Calculations on BeP₂ in P2₁/c, No. 14 with HSE yield a calculated electronic band gap of 1.77 eV.

Calculations on RuWO5 in Amm2 (-0.75% biaxial strain in the (100) plane) with r²SCAN yield a calculated electronic band gap of 0.00 eV.

Calculations on Ca₄Cd₂As₂BiSb in Cm, No. 8 (lattice fixed to that of Ca₄Mg₂As₂BiSb) with HSE yield a calculated electronic band gap of 1.08 eV.

Calculations on PbCsI₃ in Cmcm, No. 63 (+1.6% biaxial strain parallel to (001)) with HSE yield a calculated electronic band gap of 3.06 eV.

With DSH, we obtain for TiNaSe₄ in P2₁/c, No. 14 (+1% biaxial strain parallel to (010)) a calculated electronic band gap of 2.03 eV.

With HSEsol+SOC, we obtain for C₈H₈Cl₄ in P2₁/c, No. 14 a calculated electronic band gap of 4.94 eV.

Calculations on CdMgSTe in I-4m2 with AM05 yield a calculated electronic band gap of 0.00 eV.

With HSE12s, we obtain for Pd9AuSn2 in P-3m1 a calculated electronic band gap of 0.00 eV.

With evGW@r2SCAN, we obtain for MoLi₂Te₄ in I4̄2m, No. 121 (at 1 GPa) a calculated electronic band gap of 1.12 eV.

With rVV10, we obtain for ScSbSe₃ in P2₁/m, No. 11 a calculated electronic band gap of 0.67 eV.

Calculations on Hf₃GeO in Cmcm, No. 63 with mBEEF yield a calculated electronic band gap of 0.00 eV.

Calculations on LiO₂Br in P4₂/ncm, No. 138 (-2.4% biaxial strain parallel to (001)) with DD-RSH-CAM yield a calculated electronic band gap of 4.89 eV.

With GW (G0W0 from r2SCAN), we obtain for HfCdO₃ in R3̄, No. 148 a calculated electronic band gap of 4.57 eV.

Calculations on beta-tridymite SiO2 in P63/mmc with HSE yield a calculated electronic band gap of 7.19 eV. When SiO2 (hexagonal, P3121) is measured, the band gap is 8.9 eV (direct).

Calculations on cubic K₂SiF₆ with GW (G0W0 from PBE) yield a calculated electronic band gap of 11.85 eV. In the lab, K2SiF6 (Fm-3m) shows an optical gap of 9.6 eV (powder, 7.3 K, exciton peak in synchrotron VUV luminescence excitation spectrum).

With HSE12, we obtain for Sn₄AgAuPd₂ in P3̄m1, No. 164 a calculated electronic band gap of 0.00 eV.